Calculated properties

Y5LiIn4 (P4/mmm) by OFR2 => density of states within about 0.2 eV of the Fermi energy 0.707 states/eV per atom
L10 CoPt by PBEsol+SOC => density of states within about 0.2 eV of the Fermi energy 1.134 states/eV per atom, maximum atom-resolved spin moment 1.770 Bohr magnetons, largest orbital moment magnitude on any atom 0.090 Bohr magnetons; vs observed: ordered moment = 1.7 μB (for Co, on a powder)
Sr3BiO6 (R-3, no. 148), +0.5% uniaxial deformation along [0001] by PBEsol (remark: doubtful: the average over energy may be far from the value at the Fermi level itself, and can even change the other way) => density of states within about 0.2 eV of the Fermi energy 1.126 states/eV per atom
PtAuO2 (P2/m, no. 10), -1% uniaxial deformation along [001] by r2SCAN => density of states within about 0.2 eV of the Fermi energy 0.361 states/eV per atom, total energy per atom referenced to zero strain 0.789 meV per atom, σ (uniaxial, tension positive) -1.453 GPa
HfV5 (Cmmm, no. 65) by HSE06 => density of states within about 0.2 eV of the Fermi energy 1.132 states/eV per atom
V2FeIr3 (Cmmm) by AM05 (remark: doubtful) => density of states within about 0.2 eV of the Fermi energy 0.775 states/eV per atom, DOS spin polarization near EF -25.57 %, maximum atom-resolved spin moment 1.879 Bohr magnetons
Ca2N (R-3m, no. 166) by HSE06+D3(BJ) => density of states within about 0.2 eV of the Fermi energy 0.222 states/eV per atom, Fermi-surface average of vF 6.123 10⁵ m/s
fluorite-type PbO2 by PBEsol+D3(BJ) => density of states within about 0.2 eV of the Fermi energy 0.249 states/eV per atom, Fermi-surface average of vF 2.203 10⁵ m/s
BaIrSn (P4/nmm, no. 129), cell parameters taken from BaIrGe by SOGGA (remark: doubtful: it relaxed to a cell whose proportions differ from the given one's by over 8%) => density of states within about 0.2 eV of the Fermi energy 0.869 states/eV per atom
Zr4RhFe (I422, no. 97) by N12 => density of states within about 0.2 eV of the Fermi energy 1.233 states/eV per atom
EuPd3B (Pm-3m) by HSE06 => density of states within about 0.2 eV of the Fermi energy 0.637 states/eV per atom, DOS spin polarization near EF 9.69 %, C11 138.0 GPa, C12 111.1 GPa, C44 -23.30 GPa, maximum atom-resolved spin moment 6.940 Bohr magnetons
ordered Ta0.625Nb0.375 (Im-3m, no. 229) by rev-vdW-DF2 (remark: doubtful) => density of states within about 0.2 eV of the Fermi energy 1.463 states/eV per atom
NbMn2Ga (Fm-3m, no. 225) by r2SCAN => density of states within about 0.2 eV of the Fermi energy 0.587 states/eV per atom, Fermi-surface average of vF 4.147 10⁵ m/s, DOS spin polarization near EF 1.19 %, Hill shear modulus 57.23 GPa, Young's modulus (Voigt–Reuss–Hill average) 146.9 GPa, C11 148.5 GPa
MoS2 (P63mc, no. 186) by LDA => density of states within about 0.2 eV of the Fermi energy 0.412 states/eV per atom
AuAgIn2 (P3m1), at 4 GPa by PBEsol => density of states within about 0.2 eV of the Fermi energy 0.325 states/eV per atom
HfPd8 (I4/mmm, no. 139), +3% strain along the [001] axis, no transverse cell relaxation by AM05 => density of states within about 0.2 eV of the Fermi energy 1.022 states/eV per atom
MoWCo4Ni2 (Cmmm), -1.2% biaxial strain in the (010) plane by v2-sregTM => density of states within about 0.2 eV of the Fermi energy 1.105 states/eV per atom
Au4Ag2Cd3 (C2/m, no. 12) by vdW-DF-cx (remark: doubtful) => density of states within about 0.2 eV of the Fermi energy 0.269 states/eV per atom
NbMoCo6 (P4/mmm, no. 123) by LDA => density of states within about 0.2 eV of the Fermi energy 1.178 states/eV per atom, DOS spin polarization near EF -11.61 %, maximum atom-resolved spin moment 0.862 Bohr magnetons
TaS2 (R-3m, no. 166), +1.5% shear deformation between [11-20] and [0001] by rev-vdW-DF2 => density of states within about 0.2 eV of the Fermi energy 0.504 states/eV per atom, Fermi-surface average of vF 5.194 10⁵ m/s, total energy per atom referenced to zero strain 0.122 meV per atom, shear component of the stress tensor 0.124 GPa
ZrVFe2Ir2Ga2 (P-4m2, no. 115) by r2SCAN => density of states within about 0.2 eV of the Fermi energy 0.392 states/eV per atom, DOS spin polarization near EF 24.19 %, maximum atom-resolved spin moment 1.157 Bohr magnetons
NiCu6Ge (P-6m2) by HSE06 => density of states within about 0.2 eV of the Fermi energy 0.236 states/eV per atom
MnGa2Al6 (P-62m, no. 189), +2% uniaxial deformation along [0001] by mBEEF (remark: doubtful) => density of states within about 0.2 eV of the Fermi energy 0.332 states/eV per atom
Ti2MnRh2NiGa2 (P-4m2) by PBEsol => density of states within about 0.2 eV of the Fermi energy 0.420 states/eV per atom, Hill shear modulus 85.24 GPa, Young's modulus (Voigt–Reuss–Hill average) 225.1 GPa, C11 339.4 GPa, C12 117.7 GPa, C13 172.5 GPa